First-principles data

V12Ni8GeSi3 [R-3m] was studied in r2SCAN meta-GGA, where its V/N equals 13 Å3/atom.
Within r2SCAN meta-GGA, Cs2Ga2O(BO3)2 [P21/c] is found to have a V/N of 16 Å3/atom. In experiments on it, the volume is 16.25 Å³/atom (295 K, diffraction).
Within r2SCAN+U, nickel manganese oxide (Ni7MnO8) [Fm-3m] is found to have a density ρ of 6.59 g/cm3 and a decomposition energy (negative if stable) of 11 meV per atom.
Within r2SCAN meta-GGA, K2PbSi3O9 [P63/m] is found to have a density ρ of 3.98 g/cm3, a decomposition energy (negative if stable) of 16 meV per atom and a cohesive energy per atom of 5.39 eV per atom.
The (100) surface of strontium gallium antimonide (Sr3GaSb3) [P21/c] was studied in r2SCAN+rVV10, where its E_surf equals 0.6 J/m^2.
Within r2SCAN meta-GGA, the (10-1) surface of Cs12TiSn3Te12 [P1] is found to have an E_surf of 0.2 J/m^2.
Within r2SCAN meta-GGA, MgSnO3 [P-31c] is found to have a G-modulus of 77 GPa and a Young's modulus of 197 GPa.
CuMgZn2AlSe2S3 [C2221] was studied in HSE06 hybrid DFT, where its magnetic moment per atom equals 0.0 μ_B/atom.
enargite-type Cu3PS4 was studied in r2SCAN meta-GGA, where its high-frequency dielectric constant ε∞ (r2SCAN) equals 8.70.
The (0001) surface of Pt-In compound PtIn [P6/mmm] was studied in the study of adsorption in HSE06 (starting from r2SCAN's structures), where its Ead of H using HSE06 equals -0.63 eV.
Si8BC6N [P21/m] was studied in r2SCAN meta-GGA, where its V/N equals 11 Å3/atom.
rubidium gallium telluride (RbGa3Te4) [Pbam] was studied in r2SCAN+rVV10, where its enthalpy of formation equals -0.6 eV per atom.
Ge2TeO6 [P31m] was studied in HSE06 hybrid DFT, where its theoretical min. direct gap equals 3.27 eV.
Within HSE06 hybrid DFT, alpha-LiAlO2 [R-3m] is found to have a theoretical min. direct gap of 8.58 eV, a density ρ of 3.43 g/cm3 and a decomposition energy (negative if stable) of -81 meV per atom. Experimentally, it has a density of 3.401 g/cm³ (α).
Within r2SCAN+rVV10, potassium sulfide (K2S) [P-6] is found to have a V/N of 31 Å3/atom. As measured, K2S (Fm-3m) has a volume of 33.65 Å³/atom (diffraction).
Zn2Be3Si5N10 (100) [Pc] was studied in r2SCAN meta-GGA, where its E_surf equals 2.3 J/m^2.
Within r2SCAN+rVV10, the (100) surface of rhodium telluride (RhTe) [P21/c] is found to have a work function φ of 4.5 eV.
The (110) surface of Y-Pd compound Y3Pd2 [P4/mbm] was studied in r2SCAN meta-GGA, where its work function φ equals 3.0 eV.
Within r2SCAN+rVV10, Cu16Cd8Sn7TcTe24Se8 [Cm] is found to have a V/N of 28 Å3/atom.
sodium tungsten oxide (NaWO3) [Cmcm] was studied in r2SCAN meta-GGA, where its V/N equals 12 Å3/atom. Measurements on NaWO3 (Pm-3m) find a volume of 11.50 Å³/atom (diffraction).
NbXeF7 [P21/c] was studied in an optimally tuned hybrid (PBE-based, with a spin-orbit correction), where its theoretical optimally tuned hybrid-functional separation between the lowest direct gap and the fundamental gap equals 0.00 eV.
CaMgS2 [R-3m] was studied in r2SCAN+rVV10, where its enthalpy of formation equals -2.1 eV per atom.
Within r2SCAN meta-GGA, the (112) surface of strontium copper protactinium oxide (Sr2CuPaO6) [P21/c] is found to have an E_surf of 1.1 J/m^2.
The (10-11) surface of hafnium tin nitride (Hf3SnN2) [P63/mmc] was studied in r2SCAN meta-GGA, where its E_surf equals 1.6 J/m^2.
Within r2SCAN+rVV10, Mg9Zn2As4Te5 [R-3m] is found to have an enthalpy of formation of -0.8 eV per atom.
rubidium scandium hafnium nitride (RbSc2Hf2N5) [R-3m] was studied in r2SCAN meta-GGA, where its magnetic moment per atom equals 0.0 μ_B/atom.
Within RPBE, the (20-21) surface of Ba-Ru-Ga compound BaRu2Ga9 [P6/mmm] (slab: large) is found to have an O adsorption energy (RPBE) of -0.64 eV.
Cu2GeTeS2 [Imm2] was studied in HSE06 hybrid DFT, where its enthalpy of formation equals -0.3 eV per atom.
Within r2SCAN+U+rVV10, Sr3CuO2(O2)2 [P21/c] is found to have a G-modulus of 39 GPa and a Young's modulus of 102 GPa.
Within r2SCAN+rVV10, AgSO3 [P321] is found to have a magnetic moment per atom of 0.0 μ_B/atom.
The (110) surface of YTc4Ge2 [P42/mnm] was studied in BEEF-vdW, on RPBE's structures, where its N adsorption energy (BEEF-vdW) equals -0.61 eV.
Within PBEsol ΔSCF, scaled to measurement, NaLiCa2Lu2Si2O8F4 [I41/acd] is found to have an est. first 4f-to-5d transition energy of Ce(III) in absorption of 3.19 eV.